Computed values

| Crystal | Symmetry | Case | Functional | Result | experiment |
|---|---|---|---|---|---|
| BiFe7O32P8 | P1, no. 1 | - | r²SCAN+U | rigidity modulus 13 GPa; Young's modulus E 26 GPa | - |
| Hf4Os5Ta | P4/mmm, no. 123 | (105)-oriented surface | r²SCAN | WF 4.62 eV | - |
| Zr2V3Si4 | P21/c | (11-3) surface | r²SCAN | WF 4.04 eV | - |
| Au4Ga4Sr3 | Immm, no. 71 | neutral point defect V(Ga), Ga-rich conditions | r²SCAN | formation energy E_f 0.96 eV | - |
| AlGe | F-43m, no. 216 | - | r²SCAN | magnetization M 0.00 μB per atom | - |
| BaCaSi | Pnma, no. 62 | start: HSE06 | G0W0@HSE06 with spin-orbit coupling | calculated E_g 0.84 eV | - |
| ordered Ba0.875Sr0.125TiO3 | I4mm, no. 107 | - | r²SCAN | magnetization M 0.00 μB per atom | - |
| Gd2BiN | P4/nmm | - | r²SCAN | formation enthalpy -1.43 eV/atom | - |
| Ba2Ga3Ge | P-6m2, no. 187 | - | r²SCAN+rVV10 | formation enthalpy -0.62 eV/atom | - |
| Nd2S2Te | P-3m1, no. 164 | - | r²SCAN | calculated density 5.47 g cm⁻³; E_compound − E_competing phases -15 meV per atom | - |
| BaLa2O5Zn | I4/mcm, no. 140 | - | HSE06 | calculated E_g 4.65 eV | optical gap 4.7 eV (roughly, from a Tauc plot for an indirect gap, at an unstated temperature, by diffuse reflectance, on a powder) |
| Hf4Zr3N8 | C2/m | (20-1) surface | the study of adsorption in HSE06 (starting from r²SCAN's structures) | HSE06 adsorption energy of CO -0.919 eV | - |
| orthorhombic perovskite O3ScY | - | - | the study of doping limits (r²SCAN, against HSE06's band edges) | VBM-referenced Fermi energy at the hole-doping limit 0.71 eV; n-type doping limit below the conduction band minimum 0.71 eV | - |
| As23Ir8Si | Pm, no. 6 | - | r²SCAN | calculated density 8.89 g cm⁻³; E_compound − E_competing phases 18 meV per atom; E_coh 4.47 eV/atom; density of states at the Fermi energy 0.16 per eV per atom | - |
| BeHg3Se4 | I-42m, no. 121 | - | HSE06 | calculated E_g 0.80 eV | - |
| RuSiZr | P-62m, no. 189 | - | r²SCAN | rigidity modulus 108 GPa; Young's modulus E 275 GPa | - |
| Fe3Li5Mn2O10 | C2/c, no. 15 | face: (0 1 0) | r²SCAN+U | overpotential for water oxidation to O₂ 0.80 V; reaction free energy of the OH* → O* step 2.03 eV; Gibbs free energy of OH adsorption 0.75 eV | - |
| MgO | - | - | HSE06 | calculated minimum direct band gap 6.56 eV; calculated density 3.61 g cm⁻³; E_compound − E_competing phases -1504 meV per atom | band gap 7.8 eV (direct), density 3.58 g/cm³ (periclase, 298 K) |
| GdGe2O7Sc | C2, no. 5 | - | r²SCAN+U, at the ground state's structure | estimated depth of the Ce³⁺ 5d level below the conduction band edge -0.14 eV | - |
| Al2LaPt3 | P6/mmm, no. 191 | (30-31)-oriented surface | r²SCAN | surface energy σ 1.51 J/m^2 | - |
| Cu8Al7BO16 | R-3m | (01-12) surface | r²SCAN | surface energy σ 0.55 J/m^2 | - |
| B4Sc | P4/mbm, no. 127 | - | r²SCAN+rVV10 | atomic volume 9.3 A^3/atom | - |
| Al2GeHf | I4/mmm, no. 139 | - | r²SCAN | magnetization M 0.00 μB per atom | - |
| WMoO6 | Amm2 | - | r²SCAN | formation enthalpy -2.18 eV/atom | - |
| Y4ZrN5 | I4/m | (310) surface | r²SCAN | WF 1.84 eV | - |
| rocksaline MgMoN2 | - | (11-20)-oriented surface | HSE06, as a correction to r²SCAN+rVV10 | ionization potential from the HSE06 hybrid functional 3.40 eV; electron affinity (EA) from the HSE06 hybrid functional 2.14 eV | - |
| AsSmTe | Pnma, no. 62 | - | HSE06+D3 | formation enthalpy -1.51 eV/atom | - |
| As4Se3 | Pnma, no. 62 | - | r²SCAN+rVV10 | calculated density 4.49 g cm⁻³; E_compound − E_competing phases 20 meV per atom; E_coh 2.98 eV/atom | - |
| forsterite (Mg2O4Si) | - | point defect O(Mg) | the study of a defect (r²SCAN, against HSE06's band edges) | defect formation energy for a midgap Fermi level, minimized over the allowed atomic chemical potentials 5.51 eV | - |
| SSb2Sn2Te4 | P-3m1, no. 164 | - | r²SCAN+rVV10 | calculated density 6.07 g cm⁻³; E_compound − E_competing phases 50 meV per atom; E_coh 3.05 eV/atom; density of states at the Fermi energy 0.05 per eV per atom | - |
| ScPd7Si2 | I4/mmm | (103) surface | r²SCAN | WF 4.47 eV | - |
| ordered Ta0.875Nb0.125 | I4/mmm, no. 139 | - | r²SCAN | calculated density 15.64 g cm⁻³; E_compound − E_competing phases 9 meV per atom; E_coh 7.77 eV/atom; density of states at the Fermi energy 1.26 per eV per atom | - |